Computed values

r²SCANh predicts that perovskite CaHfS3 has a net magnetic moment μ of 0.00 μ_B/atom.

DFT-r2SCAN gives MnCo2Ir (P4/nmm, no. 129) a density of 12.24 g/cm3, an energy relative to the most stable decomposition products of 115 meV per atom, an atomization energy per atom of 5.07 eV per atom and a DOS at the Fermi level of 0.73 per eV per atom.

DFT-r2SCAN predicts that Ca2ScS4 (Cmmm, no. 65) has an E_form of -2.00 eV per atom.

DFT-r2SCAN predicts that Sc6Ir2B (P-62m) has a highest magnetic moment on any atom of 0.19 Bohr magnetons, a magnetisation μ0M of 0.11 T, a modulus of the electron spin polarization P(EF) of 38 % and a lowest energy among non-FM spin configurations, referenced to FM of 15 meV per magnetic atom.

the learned potential PET-MAD, at its own relaxed structure and not DFT's gives YMgTiN3 (C2/c) a mean atomic volume of the MLFF-optimized structure of 11.89 A^3/atom, a MLIP formation energy (MLIP-relaxed structures) of -1.560 eV per atom and an energy relative to competing phases from a machine-learning potential at its own optimized geometries of 151 meV per atom.

DFT-r2SCAN gives a (100) slab of Li2SiO3 (Cmc21, no. 36) an ionisation energy of 6.18 eV.

DFT-r2SCAN gives delta-TiH2 (Fm-3m) an E_form of -0.54 eV per atom. Experiment gives TiH2 (Fm-3m) a formation enthalpy of -144 kJ/mol (cubic, 298 K).

DFT-r2SCAN gives CaLa3Mg5 (P-6m2) an E_form of -0.09 eV per atom.

DFT-r2SCAN gives Bi2Zr2O7 (Fd-3m) an E_form of -2.55 eV per atom.

DFT-r2SCAN gives CoRh3Zn4 (Im-3m) a net magnetic moment μ of 0.00 μ_B/atom.

r²SCANh predicts that InGa3N4 (Pmc21) has a calculated direct band gap of 2.18 eV, a density of 6.46 g/cm3 and an energy relative to the most stable decomposition products of 29 meV per atom. In experiments on InGa3N4 (alloy, P63mc), the band gap is 2.55 eV (film, 105 nm, 295 K, optical transmission).

DFT-r2SCAN gives W4CrFePtCu (P4/nmm, no. 129) a density of 15.61 g/cm3, an atomization energy per atom of 6.21 eV per atom and a DOS at the Fermi level of 0.521 per eV per atom.